When Cs2OsO2F4 (space group C2/m) is calculated with r2SCAN+D3(BJ)-ATM, the formation energy is -2.28 eV per atom.
When Ca2Ti2SnSiO10 (space group No. 5) ((010) in-plane biaxial strain of +1.5%) is calculated with DFT-PBEsol, the strain energy is 3.118 meV per atom and the avg. in-plane stress (+ = tension) is 2.648 GPa.
When intermetallic AgAl (space group No. 63) is calculated with DFT-HSE06, the volume is 17.1 Å^3/atom. Experimentally, AgAl (R-3m) has a volume of 17.18 Å³/atom (diffraction).
We ran Stillinger-Weber (force field) on Cd3ZnS3Te (space group No. 6) ((010) in-plane biaxial strain of +1%) (remark: without LO-TO splitting) and found that its highest phonon wavenumber at q = 0 (without LO–TO splitting) is 421 cm-1.